Calculated properties

## Ba2AgSi3 (Fddd), +2.4% uniaxial strain along [001]
PET-OMat-S+D3(BJ) (machine-learned potential) results
volume: 26.3 Å³/atom
expt.: unstrained Ba2AgSi3 (Fddd): volume = 26.30 Å³/atom (diffraction)

## orthorhombic Ba3O9Ti2Zr (Cmm2, No. 35)
PW91 results
volume: 14.0 Å³/atom

## HfZrNi2Sn2 (R3m)
PBE results
volume: 19.2 Å³/atom

## monoclinic CdMg2Se4Zn (Pm, No. 6), [100] axis strained uniaxially by -1%
PET-MAD-S 1.6 (machine-learned potential) results
volume: 25.9 Å³/atom

## tetragonal AgIO4 (I-42m, No. 121)
vdW-DF results
volume: 17.7 Å³/atom
expt.: AgIO4 (I41/a): volume = 14.51 Å³/atom (diffraction)

## rhombohedral Ge7Si (R3, No. 146)
LDA results
volume: 20.0 Å³/atom

## CuAu-ordered GaInP2, +1.6% (001) biaxial strain
LDA results
volume: 22.6 Å³/atom

## orthorhombic Co3Mn5N2 (Pmm2, No. 25)
PET-OMat-S (machine-learned potential) results
volume: 10.7 Å³/atom

## B2 CoFe (Pm-3m)
PBE results
volume: 11.6 Å³/atom
expt.: volume = 11.66 Å³/atom (diffraction)

## orthorhombic Co2Mn2N (Cmmm, No. 65)
PET-OMat-S (machine-learned potential) results
volume: 10.2 Å³/atom

## orthorhombic As2In3P (Imm2, No. 44)
PBEsol results
volume: 27.3 Å³/atom

## KCrSe2 (R-3m), +1% biaxial strain in the (0001) plane
PBE results
volume: 24.2 Å³/atom